A K-for-Ca substitution in Ca1 Cu2 O3 (Pmmn, No. 59) (1 out of 8) was studied in DFT (r2SCAN), where its average DOS within approximately ±0.4 eV of the Fermi level equals 0.260 states/eV per atom.
As2 P1 Sr3 (P-62m, No. 189) was studied in DFT (r2SCAN), where its atomic volume equals 30.1 Å^3/atom.
A S-for-O substitution (next to 1 Ca and 2 Sn) in Ca1 K2 O4 Sn1 (P2/m, No. 10) (1 out of 16) was studied in r²SCANh, where its calculated largest spacing between adjacent energy levels near the Fermi level equals 3.401 eV and its calculated HOMO-LUMO gap equals 3.401 eV.
Within hybrid DFT (HSE06), a neutral Si vacancy defect (next to 1 Ge, 2 Si and 1 Sn) in Ge1 Si4 Sn3 (Cmm2, No. 35) (calculated in a cell of 32 atoms) is found to have an average DOS within approximately ±0.4 eV of the Fermi level of 0.163 states/eV per atom.
A neutral In-on-Sc antisite (site 1 of 4) in In1 N6 Sc4 Y1 (P3m1, No. 156) (36-atom cell, μ_i = μ_i(pure element)) was studied in hybrid DFT (HSE06) (remark: doubtful: it includes the strain energy of another functional's geometry), where its E_form equals 4.76 eV.
A two-dimensional (2D) nanosheet of O6 S2 Sr1 (R3, No. 146) (1L nanosheet) was studied in rVV10, where its IP equals 8.15 eV.
In3 Sb1 Te6 (P21/m, No. 11) was studied in r²SCAN+D3(BJ), where its unit-cell edge length a equals 12.43 Å, its unit-cell parameter b equals 4.240 Å and its lattice parameter c equals 13.82 Å.
AgAlO2 (P63/mmc) was studied in DFT (PBEsol), where its calculated band gap E_g equals 1.54 eV. As measured, AgAlO2 (Pna21) has an optical gap of 2.95 eV (at an unstated temperature, on a powder).
Within hybrid DFT (HSE06), a Si-for-As substitution (site 4 of 4) in Al1 As4 Ga7 P4 (P3m1, No. 156) (1 out of 12) is found to have a calculated largest spacing between adjacent energy levels near the Fermi level of 1.312 eV and a calculated HOMO-LUMO gap of 0.000 eV.
B1 Br2 K1 O3 Zn2 (R32, No. 155) was studied in DFT (LDA), where its calculated largest spacing between adjacent energy levels near the Fermi level equals 3.552 eV and its calculated HOMO-LUMO gap equals 3.552 eV. Measurements on B1 Br2 K1 O3 Zn2 (R32) find an optical gap of 6.01 eV (UV absorption edge).
Al1 Au1 Mg2 (Fmmm, No. 69) was studied in LAK, where its calculated band gap E_g equals 0.00 eV.
Within HSE06+D3, a two-dimensional (2D) nanosheet of As1 Se2 (C2/m, No. 12) (2 layers thick) is found to have a cleavage energy of 0.27 J/m².
Cu1 P3 Si2 (Cm, No. 8) was studied in DFT (PBEsol), where its Hill shear modulus equals 56.29 GPa, its aggregate Young's modulus Y (VRH) equals 143.3 GPa, its Poisson's ratio (Voigt–Reuss–Hill average) equals 0.273, its longitudinal acoustic velocity (polycrystalline average) equals 7.362 km s⁻¹, its transverse wave speed c_T in a polycrystalline solid equals 4.112 km s⁻¹ and its Debye temperature Θ_D from the average sound velocity equals 523.2 K.
The (100) surface of Cr1 V5 (Cmmm, No. 65) (film 10.4 angstroms in thickness) was studied in hybrid DFT (HSE06), where its calculated band gap E_g equals 0.00 eV.
Within optB88-vdW, the (010) surface of Co1 Si1 Zr2 (Pmc21, No. 26) (film 5.3 angstroms in thickness) (remark: doubtful: it includes the strain energy of another functional's geometry) is found to have a γ_surf of 2.32 J/m².
A neutral O vacancy defect (next to 1 Ge and 2 Si) in Ge1 O4 Si1 (P-421m, No. 113) (24-atom cell, μ_i = μ_i(pure element)) was studied in SevenNet-l3i5+D3(BJ) (machine-learned potential), where its E_form equals 5.02 eV.
Within HISS, a film with its surfaces parallel to the (110) planes of Ba1 In1 Sr1 (approximately 14 Å thick, with La on the outermost Ba sites) is found to have an average DOS within approximately ±0.2 eV of the Fermi level of 1.021 states/eV per atom.
A neutral Ga-on-Hf antisite (site 1 of 2) in Hf4GaSnN2 (P-6m2) (32-atom cell, from the pure elements) was studied in MACE-MPA-0 (machine-learned potential), where its E_form equals 2.93 eV.
Within PET-OMAD-S (machine-learned potential), the (100) surface of LaPt2Zn2 (I4/mmm) (8.0 Å film) is found to have a γ_surf of 1.15 J/m².
The (100) surface of As2 In3 P1 (I-4m2, No. 119) (film 4.3 angstroms in thickness) was studied in hybrid DFT (HSE06), where its IP equals 5.52 eV.
Al1 Mg7 Pt4 (C2/m, No. 12) (two solute atoms near each other) was studied in DFT (r2SCAN) (remark: doubtful), where its E_int of the pair (< 0 for attraction) equals -0.094 eV.
Al5 Ni1 Pd1 Sr1 (Imm2, No. 44) was studied in PET-OMat-S (machine-learned potential), where its lowest zone-centre optic mode frequency (negative when imaginary) equals 64.94 cm⁻¹.
Within r²SCAN+rVV10, O1 S1 Zn2 (I-42d, No. 122) is found to have an atomic volume of 15.1 Å^3/atom.
A neutral Y-on-Sc antisite (next to 12 Sc) in Sc4 Y1 (I4/mmm, No. 139) (calculated in a cell of 25 atoms) was studied in HISS, where its average DOS within approximately ±0.4 eV of the Fermi level equals 1.367 states/eV per atom.
Within r²SCAN+D3(BJ), B7N4P3 (Cm) (remark: doubtful) is found to have a hole conductivity effective mass (directional harmonic mean) of 0.493 m0.
A Tl-for-In substitution (site 2 of 2) in In3 Mg12 Rh1 (P4/mmm, No. 123) (1 out of 6) was studied in DFT (r2SCAN), where its unit-cell edge length a equals 4.422 Å, its lattice parameter c equals 17.16 Å, its mean dopant-site bond length (CN = 12) equals 3.161 Å and its relative change in volume per atom equals 0.148 %.
Ag1 Pd3 (Pm-3m, No. 221) was studied in DFT (PBEsol) (remark: doubtful), where its average Fermi velocity equals 3.127 10⁵ m/s.
Within DFT (r2SCAN), a neutral C vacancy defect (site 1 of 2) in Al1 C3 Zr4 (P63/mmc, No. 194) (calculated in a cell of 48 atoms) is found to have an average DOS within approximately ±0.4 eV of the Fermi level of 0.286 states/eV per atom.
A Cu-for-Ge substitution in Ge1 Sb2 Te4 (R3m, No. 160) (1 out of 4) was studied in hybrid DFT (HSE06), where its calculated largest spacing between adjacent energy levels near the Fermi level equals 0.535 eV and its calculated HOMO-LUMO gap equals 0.000 eV.
Within HISS, a neutral Zr-on-Ta antisite (site 2 of 2) in ZrTa3C4 (I4/mmm) (40-atom cell) is found to have an average DOS within approximately ±0.4 eV of the Fermi level of 0.226 states/eV per atom.
Within DFT (r2SCAN), a neutral Cr vacancy defect in Co1 Cr1 Ru2 (P4/mmm, No. 123) (calculated in a cell of 32 atoms) (remark: doubtful) is found to have a mean outward relaxation of the nearest neighbours around the defect of -0.031 Å and a maximum host-atom displacement of 0.068 Å.
Within DFT (LDA), a Zn-for-Al substitution (site 1 of 2) in Al1 As1 Ga3 N3 (Cm, No. 8) (1 out of 4) is found to have an average DOS within approximately ±0.4 eV of the Fermi level of 0.051 states/eV per atom.